How well do first-principles methods describe NH4FeBP2O8(OH) (P21/c)?

Volume: measured: 9.70 Å³/atom (293 K, diffraction) | calculated: r²SCAN+U 9.79 Å³/atom
Density: measured: 2.628 g/cm³ (monoclinic, calculated from X-ray cell) | calculated: r²SCAN+U 2.6 g/cm³